Simulation summary

With r²SCAN+rVV10, we obtain for demicheleite-(I) (bismuth thioiodide) (-3% uniaxial strain along [100]) a volume of 30.5 Å³/atom. Experiment gives unstrained BiSI (Pnma) a volume of 29.62 Å³/atom (diffraction). Calculations on B₄InSb₅ (space group R3m) with r²SCAN yield a density of 5.857 g/cm³, a mean distance to the nearest neighbour of 2.334 Å, a lattice constant a of 3.639 Å, a lattice constant c of 56.86 Å and a mean distance from the B site to its 4 nearest neighbours of 2.257 Å. Calculations on Hf₂Si₄WZr (space group Pmmm) (at 12 GPa) with r²SCAN yield a density of states within about 0.2 eV of the Fermi level of 0.465 states/eV per atom. With PBE+U, we obtain for Gd₃RhRu (space group P6₃/m) a largest spin moment on one atom of 6.980 μB. Calculations on Al₂CoNi (space group R3m) with PBE yield a volume of 13.0 Å³/atom. Calculations on AuBi8Sb (space group C222) with PBE yield a volume of 32.4 Å³/atom. With PBEsol, we obtain for Ga3AlAs4 (space group Pm) a calculated smallest direct gap of 0.671 eV. In the lab, Ga0.75Al0.25As (alloy, F-43m) shows a band gap of 1.81 eV (film, 300 K, direct, reflectivity). With PW91, we obtain for CoPt (space group Pm-3m) a volume of 13.7 Å³/atom. As measured, CoPt (P4/mmm) has a volume of 13.34 Å³/atom (diffraction). With PBE+rVV10L, we obtain for Ti2N2O (space group Cmc21) a volume of 16.5 Å³/atom. Calculations on MgCu2TiTe4 (space group I-4) with PBE yield a density of 5.020 g/cm³, a mean distance to the nearest neighbour of 2.640 Å, a lattice constant a of 6.191 Å, a lattice constant c of 12.25 Å and a mean distance from the Ti site to its 4 nearest neighbours of 2.652 Å. Calculations on CdS₃Zn₂ (space group P3m1) with Stillinger-Weber (force field) yield a shear modulus (Hill average) of 34.51 GPa, a Young's modulus (Hill average) of 90.77 GPa, an elastic constant C11 of 136.7 GPa, an elastic constant C12 of 56.37 GPa, an elastic constant C13 of 54.73 GPa and an elastic constant C33 of 131.9 GPa. With r²SCAN+rVV10, we obtain for AgTlTe2 (space group I-4m2) a mean Fermi velocity of 8.891 10⁵ m/s. With optB88-vdW, we obtain for As₅GaIn₅N (space group P3m1) a volume of 27.0 Å³/atom. With r²SCAN, we obtain for GeO₂TeTi (space group I4mm) (remark: doubtful: the gap is so narrow that the bands may be inverted) a mean electron effective mass of 0.74 m_e. Calculations on HfWO5 (space group C2) with HSE06@PBE yield a calculated band gap of 4.27 eV. With PBEsol, we obtain for ordered AlSb₀.₅As₀.₅ (space group P-4m2) (on the lattice of Ga2SbAs) a shear modulus (Hill average) of 33.24 GPa, a Young's modulus (Hill average) of 85.46 GPa, an elastic constant C11 of 117.6 GPa, an elastic constant C12 of 30.42 GPa and an elastic constant C13 of 51.27 GPa. With HSE06, we obtain for brookite titanium(IV) oxide (+1.5% biaxial strain in the (100) plane) a calculated smallest direct gap of 3.931 eV. When unstrained TiO2 (brookite, Pbca) is measured, the band gap is 3.2 eV. With HSE06, we obtain for lanthanum yttriate (LaYO₃) (space group P3m1) a calculated smallest direct gap of 5.995 eV. With revPBE, we obtain for NbW (space group P4/mmm) (on the lattice of NbRu) a density of states within about 0.2 eV of the Fermi level of 0.560 states/eV per atom and a mean Fermi velocity of 8.704 10⁵ m/s. With r²SCAN+rVV10, we obtain for a two-dimensional crystal of MoSSe (+2% uniaxial strain in its plane, at right angles to a shortest lattice vector) (remark: doubtful) an electron affinity of 4.52 eV. Calculations on Co₃PdSi₄ (space group R3) with r²SCAN yield a density of states within about 0.2 eV of the Fermi level of 0.420 states/eV per atom. Calculations on BaIrAgIn2 (space group I4mm) with PBEsol yield a volume of 24.4 Å³/atom. Calculations on AgO₆SbZn₃ (space group R-3c) with HSE06@PBE yield a calculated smallest direct gap of 1.871 eV. Calculations on zinc-blende InSb (space group F-43m) (-2% uniaxial strain along [110]) with PBE+D3 yield an energy relative to the unstrained cell of 2.403 meV/atom and a uniaxial stress, positive in tension of -1.118 GPa. Calculations on Bi₄Sb₂SeTe₅ (space group P3m1) (+3% biaxial strain in the (0001) plane) with PBE+D3(BJ) yield an energy relative to the unstrained cell of 11.65 meV/atom and a mean in-plane stress, positive in tension of 1.899 GPa. With BLYP, we obtain for In₃Ta₂ (space group P4/m) a formation energy of 0.44 eV/atom. With PBEsol, we obtain for MoN₅Nb₄ (space group Immm) a density of states within about 0.2 eV of the Fermi level of 0.456 states/eV per atom. Calculations on fluorite-type chromium(II) hydride with PBE (remark: not the ground state) yield a mean Fermi velocity of 3.300 10⁵ m/s, a spin polarisation near the Fermi level of 19.98 % and a largest spin moment on one atom of 0.832 μB. Calculations on C₄Si₃Ti (space group P3m1) with GFN1-xTB (tight binding) yield a mean electron effective mass of 1.37 m_e. Calculations on a two-dimensional crystal of ordered GaTe₀.₅Se₀.₅ with PBEsol+D3(BJ) yield a calculated smallest direct gap of 1.650 eV. With PBEsol, we obtain for cubic zinc monosulfide (-0.5% biaxial strain in the (111) plane) a calculated band gap of 2.09 eV. Experimentally, unstrained ZnS (sphalerite, F-43m) has a band gap of 3.6 eV. With PBE, we obtain for C₂HfSi (space group P3m1) (P3m1 order with 12% unlike pairs) a volume of 13.2 Å³/atom.